Calculated properties

crystal & space group & system & theory & remark & result & experiment \\
\hline
VNiSi & F-43m & neutral Ni vacancy, 24-atom cell, from the pure elements & DFT (PBE) & - & defect formation energy 0.50 eV & - \\
MAX-phase Mo2GaC & - & neutral missing Ga atom (V_Ga), 32-atom cell & DFT (PBE) & - & density of states within about 0.4 eV of the Fermi energy 0.581 states/eV per atom & - \\
HfMoN2(11-20) surface & P-6m2 & 7.4 Å film & DFT (PBEsol) & - & work function Φ 3.98 eV & - \\
MoFe2B4 & Immm & (001) surface, 18.8 Å film & DFT (PBEsol) & - & density of states within about 0.2 eV of the Fermi energy 0.510 states/eV per atom; spin polarization P close to the Fermi level -53.91 %; largest local magnetic moment (spin contribution) 1.639 Bohr magnetons & - \\
Mg & Fm-3m & substitutional Ga dopant (Ga_Mg), 1 in 27 & rSCAN & - & density of states within about 0.4 eV of the Fermi energy 0.413 states/eV per atom & - \\
MgZnO2 & P3m1 & (11-20) surface, 6.6 Å film & DFT-LDA & - & calculated direct gap E_g,dir 2.297 eV & MgZnO2 (alloy, P63mc): band gap = 4.5 eV (film) \\
Na3As-type Na3P(0001) surface & - & 17.5 Å film & HSE06@PBE & doubtful: the k-mesh, or the interpolation on it, may be too coarse & ionization potential 3.09 eV & - \\
KYS2 & R-3m & As substituting for S (As_S), 7.14% As & r2SCAN meta-GGA & - & calculated largest gap near E_F 1.554 eV; calculated HOMO-LUMO gap 0.365 eV & KYS2 (R-3m): band gap = 4.01 eV (doped, band edge in photoluminescence excitation) \\